- Mn3GaN in Pm-3m, cubic: AM05 density of states N(E) averaged over approximately E_F ± 0.2 eV 0.685 states/eV per atom, spin polarisation near the Fermi level -25.73 %, largest atomic spin magnetic moment 0.970 Bohr magnetons; vs experiment: ordered moment = 2.34 μB (cubic, for Mn, 4.2 K)
- Nb2Cr2CN in P4mm, tetragonal, -4.5% [100] uniaxial strain, lateral dimensions fixed: DFT (r2SCAN) density of states N(E) averaged over approximately E_F ± 0.2 eV 0.345 states/eV per atom, E(ε) − E(0) 44.11 meV atom⁻¹, uniaxial stress (tension positive) -29.47 GPa
- Ag2InTaO5 in P4mm, tetragonal, under 15 GPa pressure: SCAN density of states N(E) averaged over approximately E_F ± 0.2 eV 0.028 states/eV per atom
- YHfRu2 in P4/mmm, tetragonal, -3.6% biaxial strain in (001), no Poisson relaxation: DFT (PBE) density of states N(E) averaged over approximately E_F ± 0.2 eV 0.381 states/eV per atom, Fermi velocity averaged over the Fermi surface 7.233 10⁵ m/s, E(ε) − E(0) 61.72 meV atom⁻¹, mean in-plane normal stress in the tension-positive convention -15.61 GPa
- La2CuVO6 in P4/mmm, tetragonal: DFT (PBE) density of states N(E) averaged over approximately E_F ± 0.2 eV 0.350 states/eV per atom, spin polarisation near the Fermi level 54.79 %, largest atomic spin magnetic moment 0.707 Bohr magnetons
- RuNiGe4 in R-3m, rhombohedral: DFT (r2SCAN) density of states N(E) averaged over approximately E_F ± 0.2 eV 0.429 states/eV per atom
- hexagonal Ni2In: DFT-LDA (remark: doubtful: the average over energy may be far from the value at the Fermi level itself, and can even change the other way) density of states N(E) averaged over approximately E_F ± 0.2 eV 0.665 states/eV per atom
- WReS2Se2 in P-6m2, hexagonal: optB88-vdW density of states N(E) averaged over approximately E_F ± 0.2 eV 0.472 states/eV per atom
- ordered HgGaSe1.5Te0.5 in P3m1, trigonal, lattice fixed to that of In2Ga2Se3Te: DFT-LDA density of states N(E) averaged over approximately E_F ± 0.2 eV 0.399 states/eV per atom
- Ti2CO2 in I4/mmm, tetragonal: r²SCAN+rVV10 density of states N(E) averaged over approximately E_F ± 0.2 eV 0.087 states/eV per atom
- Sn3Si5 in R3m: DFT (PBEsol) (remark: doubtful) density of states N(E) averaged over approximately E_F ± 0.2 eV 0.040 states/eV per atom
- anti-ThCr2Si2-type La2BiO2: DFT (r2SCAN) density of states N(E) averaged over approximately E_F ± 0.2 eV 0.153 states/eV per atom
- NbS2 in P-3m1, trigonal, +3% biaxial strain in (0001), no Poisson relaxation: GFN1-xTB (tight binding) density of states N(E) averaged over approximately E_F ± 0.2 eV 1.240 states/eV per atom, Fermi velocity averaged over the Fermi surface 1.729 10⁵ m/s, E(ε) − E(0) 13.12 meV atom⁻¹, mean in-plane normal stress in the tension-positive convention 3.765 GPa
- Zr2NCl in P-6m2, hexagonal, (0001) in-plane biaxial strain of +2.4%: RPBE density of states N(E) averaged over approximately E_F ± 0.2 eV 0.444 states/eV per atom, Fermi velocity averaged over the Fermi surface 3.545 10⁵ m/s
- YZnIn in Imma, orthorhombic, +1.5% uniaxial strain parallel to [010]: revPBE density of states N(E) averaged over approximately E_F ± 0.2 eV 0.809 states/eV per atom, E(ε) − E(0) 1.255 meV atom⁻¹, uniaxial stress (tension positive) 1.335 GPa
- Co2GaAl in P4/mmm: DFT (PBE) density of states N(E) averaged over approximately E_F ± 0.2 eV 0.561 states/eV per atom, Fermi velocity averaged over the Fermi surface 2.417 10⁵ m/s
- CaMgMn2Bi4 in Pmm2, orthorhombic, under 4 GPa pressure: DFT (PBEsol) (remark: doubtful) density of states N(E) averaged over approximately E_F ± 0.2 eV 0.515 states/eV per atom
- HgIn5 in P-6m2, hexagonal: r²SCAN+D4 density of states N(E) averaged over approximately E_F ± 0.2 eV 0.421 states/eV per atom
- Ba3P in P63/mcm, hexagonal: AM05 density of states N(E) averaged over approximately E_F ± 0.2 eV 0.829 states/eV per atom
- eta-AuSn4 in Ccce, orthorhombic, (001) in-plane biaxial strain of +1%: PBEsol+D3(BJ) density of states N(E) averaged over approximately E_F ± 0.2 eV 0.467 states/eV per atom
- Ni2CuSn in P-6m2, hexagonal: DFT (PBE) density of states N(E) averaged over approximately E_F ± 0.2 eV 0.589 states/eV per atom, elastic tensor component C11 110.3 GPa, elastic tensor component C12 125.9 GPa, elastic tensor component C13 96.69 GPa, elastic tensor component C33 174.9 GPa, elastic tensor component C44 41.52 GPa
- ordered Ba0.5Sr0.5NbO3 in Fm-3m, cubic: DFT (PBEsol) density of states N(E) averaged over approximately E_F ± 0.2 eV 0.257 states/eV per atom
- ReMoS3Se in P3m1, trigonal: DFT (PBE) density of states N(E) averaged over approximately E_F ± 0.2 eV 0.597 states/eV per atom, spin polarisation near the Fermi level 2.38 %, largest atomic spin magnetic moment 0.086 Bohr magnetons
- Heusler MnPd2Sb in Fm-3m, cubic, +0.8% uniaxial strain parallel to [001]: DFT (PBEsol) density of states N(E) averaged over approximately E_F ± 0.2 eV 0.430 states/eV per atom, Fermi velocity averaged over the Fermi surface 5.371 10⁵ m/s, spin polarisation near the Fermi level -15.27 %, largest atomic spin magnetic moment 3.928 Bohr magnetons, E(ε) − E(0) -0.114 meV atom⁻¹, uniaxial stress (tension positive) -0.189 GPa; vs experiment: unstrained MnPd2Sb (Fm-3m): ordered moment = 4.4 μB (for Mn, magnetic and neutron diffraction study)